formula, space group, theory, cell volume per atom [Å^3/atom], experiment
Na₃C₄S, "Immm, orthorhombic", r²SCAN, 15.2, -
gamma-TeO₂, -, r²SCAN, 15.8, volume = 15.23 Å³/atom (diffraction)
CuAlS₂, "P4₁2₁2, tetragonal", HSE, 19.6, CuAlS2 (I-42d): volume = 18.57 Å³/atom (diffraction)
Nb₃Be₂Ge₂, "Immm, orthorhombic", GGA-PBEsol, 13.9, -